At the r2SCAN meta-GGA level, the (411) surface of Ti4As3 [I-43d] shows a surface energy γ of 1.43 J m⁻². At the r2SCAN meta-GGA level, CeYH4 [P4/mmm, tetragonal] shows a reaction energy for H2 evolution of 1.99 eV per molecule and a mass of H2 liberated in step 1 per unit mass of starting material of 0.86 %. According to r2SCAN meta-GGA, GaHfN2 [P2/m, monoclinic] has an E_f of -1.25 eV atom⁻¹. At the diffusion Monte Carlo on cohesion (with LDA's fixed nodes) level, aluminum chloride oxide [Pmmn, orthorhombic] shows a DMC cohesive energy of 5.21 eV atom⁻¹. According to r2SCAN meta-GGA, NiCoSe4 [P2/m, monoclinic] has an E_f of -0.32 eV atom⁻¹. According to r2SCAN meta-GGA, Ba3Cu2Ga [P6_3/mcm, hexagonal] (remark: the magnetic order is undecided) has a maximum on-site magnetic moment of 0.02 μB, a volume magnetization μ0M of 0.02 T and a magnitude of the spin polarization at the Fermi level of 5 %. At the r2SCAN+rVV10 level, InSnBSe5 [P3, trigonal] shows a V/N of 23.8 A^3/atom. According to r2SCAN meta-GGA, tricobalt tetraselenide [P2_1/m, monoclinic] has a V/N of 19.2 A^3/atom. In experiments on Co3Se4 (C2/m), the volume is 16.29 Å³/atom (diffraction). According to r2SCAN meta-GGA, Ba3B19O7 [Pmn2_1, orthorhombic] has a bulk modulus K of 151 GPa. According to r2SCAN+rVV10, SrSn2 [P-3m1] has a bulk modulus K of 40 GPa. According to r2SCAN+U, Li10Ni4GeO11 [P-1, triclinic] (remark: the magnetic order is undecided) has a maximum on-site magnetic moment of 1.68 μB, a volume magnetization μ0M of 0.00 T and a lowest energy among non-FM spin configurations, referenced to FM of -7 meV per magnetic atom. According to r2SCAN meta-GGA, Zn3GeO5 [P2, monoclinic] has a V/N of 10.3 A^3/atom. According to r2SCAN meta-GGA, BaV3NS4 [P21/c] has a V/N of 20.1 A^3/atom. According to r2SCAN meta-GGA, Os2Si [C2/m, monoclinic] has a theoretical density of 16.58 g/cm^3, a cohesive energy of 7.00 eV atom⁻¹ and a D(EF) of 0.614 per eV per atom. At the r2SCAN+rVV10 level, YCuAlP [R3m, rhombohedral] shows a V/N of 20.2 A^3/atom. According to r2SCAN meta-GGA, AgBiF4 [I41/amd] has a magnetic moment per atom of 0.00 μB per atom. At the r2SCAN meta-GGA level, a (20-21)-oriented YMn3B2 surface [P6/mmm, hexagonal] shows a surface energy γ of 2.03 J m⁻². According to r2SCAN meta-GGA, Co4IrGa8 [P4/mmm] has a magnetic moment per atom of 0.00 μB per atom. At the r2SCAN meta-GGA level, HfCo2 [P6_3/mmc, hexagonal] shows a theoretical density of 12.03 g/cm^3, an energy above the convex hull of competing phases of 45 meV atom⁻¹, a cohesive energy of 5.52 eV atom⁻¹ and a D(EF) of 0.87 per eV per atom. According to r2SCAN+rVV10, Ga2O(CN2)2 [P-3, trigonal] has a V/N of 11.3 A^3/atom. According to r2SCAN meta-GGA, TiCo5Bi [P3] (remark: the magnetic order is undecided) has a maximum on-site magnetic moment of 1.96 μB, a volume magnetization μ0M of 0.87 T, a magnitude of the spin polarization at the Fermi level of 58 % and a lowest energy among non-FM spin configurations, referenced to FM of 0.0 meV per magnetic atom. According to r2SCAN+U+rVV10, CoSbF6 [P-3] has an E_f of -2.38 eV atom⁻¹. At the r2SCAN+U level, Fe2MoO6 [C2/c, monoclinic] shows a V/N of 13.2 A^3/atom. According to r2SCAN meta-GGA, Ti5V2N8 [I4/mmm, tetragonal] has a bulk modulus K of 259 GPa.